GaTe (gallium(II) telluride), atomically thin sheet; GGA-PBEsol; minimum optical phonon frequency ω_min at the Γ point (imaginary modes negative): 43.85 1/cm
rock-salt indium(III) nitride (Fm-3m), ε_biax = +0.75% in the (001) plane; GGA-PBEsol; minimum optical phonon frequency ω_min at the Γ point (imaginary modes negative): 248.5 1/cm
In2GaAlS6 (P-6m2); GGA-PBEsol; minimum optical phonon frequency ω_min at the Γ point (imaginary modes negative): -120.2 1/cm
Hf3S4Se2 (P-3m1), ε_biax = +2% in the (0001) plane; PBE+D3(BJ); minimum optical phonon frequency ω_min at the Γ point (imaginary modes negative): 20.26 1/cm
CuPt-ordered In2PAs (R3m), +1% uniaxial strain along [0001], other dimensions held; PET-MAD-S 1.6+D3(BJ) (machine-learned potential); minimum optical phonon frequency ω_min at the Γ point (imaginary modes negative): 47.63 1/cm
WMo (R-3m), at 6 GPa; GGA-PBEsol; minimum optical phonon frequency ω_min at the Γ point (imaginary modes negative): 138.2 1/cm
MnFeCo6 (Fm-3m); PET-OMat-S (machine-learned potential); minimum optical phonon frequency ω_min at the Γ point (imaginary modes negative): 107.3 1/cm
Hf3SSe5 (P3m1), at 4 GPa; r2SCAN+rVV10; minimum optical phonon frequency ω_min at the Γ point (imaginary modes negative): 27.89 1/cm
ordered Sn0.5Si0.5O2 (Cc); rigid-ion Morse (force field) (remark: doubtful: it relaxed to a cell whose proportions differ from the given one's by over 8%); minimum optical phonon frequency ω_min at the Γ point (imaginary modes negative): 39.06 1/cm
TiSe (P63/mmc), +2.4% biaxial strain in the (0001) plane; GGA-PBEsol; minimum optical phonon frequency ω_min at the Γ point (imaginary modes negative): 170.4 1/cm
SnHfSi2O8 (Pm); MACE-MPA-0 (machine-learned potential); minimum optical phonon frequency ω_min at the Γ point (imaginary modes negative): 109.1 1/cm
TiTaW2Mo4 (P4/mmm); GGA-PBEsol; minimum optical phonon frequency ω_min at the Γ point (imaginary modes negative): 119.4 1/cm
ordered Hf0.5Zr0.5Se2, atomically thin sheet, +2% uniaxial strain along the shortest lattice vector; DFT-LDA; minimum optical phonon frequency ω_min at the Γ point (imaginary modes negative): 50.75 1/cm
Hf2ZrNbO8 (Cmmm); MACE-MPA-0 (machine-learned potential); minimum optical phonon frequency ω_min at the Γ point (imaginary modes negative): 70.06 1/cm
cubic perovskite lead titanium oxide; GGA-PBEsol; minimum optical phonon frequency ω_min at the Γ point (imaginary modes negative): -146.9 1/cm; ⟨ε_∞⟩: 8.634; long-wavelength refractive index n_∞ averaged over polarisation directions: 2.938; double refraction (n_e − n_o): 0.000 [experiment: PbTiO3 (P4mm): electronic permittivity = 6.25, refractive index = 2.668 (ceramic, at 633 nm, 300 K, ellipsometry)]
SrLuAl4Ge4 (P2/m); PET-MAD-S 1.6 (machine-learned potential); minimum optical phonon frequency ω_min at the Γ point (imaginary modes negative): 75.39 1/cm
ordered InSe0.5S0.5, atomically thin sheet, biaxial strain ε_∥ = +1.2%; GGA-PBEsol; minimum optical phonon frequency ω_min at the Γ point (imaginary modes negative): 40.68 1/cm
ordered GaP0.25As0.75 (P-43m); r2SCAN meta-GGA; minimum optical phonon frequency ω_min at the Γ point (imaginary modes negative): 88.55 1/cm
delafossite ScCuO2 (R-3m), shear strain of +2.25% between the [11-20] and [1-100] directions; GGA-PBEsol; minimum optical phonon frequency ω_min at the Γ point (imaginary modes negative): 131.7 1/cm; ⟨ε_∞⟩: 6.069; long-wavelength refractive index n_∞ averaged over polarisation directions: 2.464
BiTeCl (bismuth telluride chloride) (P63mc); PBE+D3(BJ); minimum optical phonon frequency ω_min at the Γ point (imaginary modes negative): 21.34 1/cm
Be2HfCo (Fm-3m); MACE-MPA-0 (machine-learned potential); minimum optical phonon frequency ω_min at the Γ point (imaginary modes negative): 131.6 1/cm
TiO2 (titania) (Fm-3m), fixed ZrO2 cell; GGA-PBE; minimum optical phonon frequency ω_min at the Γ point (imaginary modes negative): -263.3 1/cm
PtCuAl (P3m1); MACE-MPA-0 (machine-learned potential); minimum optical phonon frequency ω_min at the Γ point (imaginary modes negative): 85.65 1/cm
GeSi4C5 (R3m); PET-OMat-S (machine-learned potential); minimum optical phonon frequency ω_min at the Γ point (imaginary modes negative): 131.7 1/cm
PtNiGa2 (P4/mmm); PET-OMat-S (machine-learned potential); minimum optical phonon frequency ω_min at the Γ point (imaginary modes negative): 60.73 1/cm
α′-Ag3In (Pm-3m); GGA-PBEsol; minimum optical phonon frequency ω_min at the Γ point (imaginary modes negative): 97.20 1/cm
Ag2ZnSnS4 (I-42m), +5.4% shear strain between [110] and [001]; GGA-PBEsol; minimum optical phonon frequency ω_min at the Γ point (imaginary modes negative): 36.71 1/cm
MgSnZn2O4 (P3m1); GGA-PBE; minimum optical phonon frequency ω_min at the Γ point (imaginary modes negative): 22.69 1/cm
BaF2 (barium fluoride) (Fm-3m), fixed SrF2 cell; r2SCAN+rVV10; minimum optical phonon frequency ω_min at the Γ point (imaginary modes negative): 313.3 1/cm
Hg3PSb (Pmm2); PET-MAD-S 1.6 (machine-learned potential); minimum optical phonon frequency ω_min at the Γ point (imaginary modes negative): -53.23 1/cm
MgLuIn3Al3 (P-4m2); PET-OMat-S (machine-learned potential); minimum optical phonon frequency ω_min at the Γ point (imaginary modes negative): 63.15 1/cm
Rb4HCl3 (P4/mmm), ε_biax = -0.5% in the (100) plane; GGA-PBEsol; minimum optical phonon frequency ω_min at the Γ point (imaginary modes negative): 27.27 1/cm; ⟨ε_∞⟩: 2.509; long-wavelength refractive index n_∞ averaged over polarisation directions: 1.584